Computed values

monoclinic Mg6SbAs3 [#8] by DFT (LDA) -> average volume per atom 21.5 Å³ per atom
hcp titanium, under biaxial strain of +1.5% in the (0001) plane by DFT-r2SCAN -> average volume per atom 17.6 Å³ per atom; vs observed: unstrained Ti (P63/mmc): volume = 17.66 Å³/atom (diffraction)
CuAl2-type AgIn2 by AM05 -> average volume per atom 21.8 Å³ per atom; vs observed: volume = 22.17 Å³/atom (diffraction)
cubic Hf2CuAl [#225] by DFT-PBEsol -> average volume per atom 17.3 Å³ per atom
tetragonal B2NAs [#115], under biaxial strain of +1% in the (001) plane by DFT-r2SCAN -> average volume per atom 9.7 Å³ per atom
alpha-calcium fluoride by DFT-PBE -> average volume per atom 14.0 Å³ per atom; vs observed: volume = 13.50 Å³/atom (100 K, diffraction)
rock-salt cesium chloride [#225] by DFT-PBE -> average volume per atom 44.1 Å³ per atom; vs observed: volume = 43.24 Å³/atom (diffraction)
trigonal TaTiMo [#156] by PET-OMat-S (machine-learned potential) -> average volume per atom 16.9 Å³ per atom
zinc-blende indium phosphide, at 6 GPa by DFT-PBEsol -> average volume per atom 23.6 Å³ per atom; vs observed: InP (F-43m) at ambient pressure: volume = 25.03 Å³/atom (diffraction)
B1 rubidium fluoride by revPBE -> average volume per atom 24.5 Å³ per atom; vs observed: volume = 22.43 Å³/atom (diffraction)
half-Heusler LiInSi by DFT (LDA) -> average volume per atom 19.1 Å³ per atom
MgSiO3 [R-3c] by MACE-MPA-0+D3(BJ) (machine-learned potential) -> average volume per atom 10.6 Å³ per atom; vs observed: MgSiO3 (Pbca): volume = 10.41 Å³/atom (diffraction)
cubic BN (boron nitride) [#216], under biaxial strain of -1% in the (111) plane by non-SCC DFTB (tight binding) -> average volume per atom 6.2 Å³ per atom; vs observed: unstrained BN (F-43m): volume = 5.91 Å³/atom (diffraction)
Ga2BP3 [P3m1] by DFT-PBE -> average volume per atom 18.1 Å³ per atom
B3 beryllium telluride, under biaxial strain of +1.2% in the (110) plane by SCAN -> average volume per atom 22.9 Å³ per atom
TiAgGa2 [P3m1] by DFT-PBEsol -> average volume per atom 16.6 Å³ per atom
tetragonal CaPbS2 [#123] by rev-vdW-DF2 -> average volume per atom 25.4 Å³ per atom
tetragonal GaB2N2P [#119] by MACE-MPA-0 (machine-learned potential) -> average volume per atom 9.6 Å³ per atom
tetragonal CaWO4 (calcium tungstate) [#141] by DFT-PBEsol -> average volume per atom 15.0 Å³ per atom; vs observed: CaWO4 (I41/a): volume = 13.03 Å³/atom (diffraction)
B2 YZn [#221], +1.5% [001] uniaxial strain by DFT-PBEsol -> average volume per atom 21.9 Å³ per atom; vs observed: unstrained YZn (Pm-3m): volume = 22.90 Å³/atom (diffraction)
orthorhombic Sr2Sn [#62] by PET-OMAD-S (machine-learned potential) -> average volume per atom 36.5 Å³ per atom; vs observed: volume = 37.94 Å³/atom (diffraction)
rhombohedral VTiC [#160] by DFT-PBEsol -> average volume per atom 11.7 Å³ per atom
cubic In4SbN3 [#215] by DFT-PBEsol -> average volume per atom 19.4 Å³ per atom
Cu3Au-type Pt3In by PET-OMAD-S (machine-learned potential) -> average volume per atom 15.9 Å³ per atom; vs observed: volume = 15.86 Å³/atom (diffraction)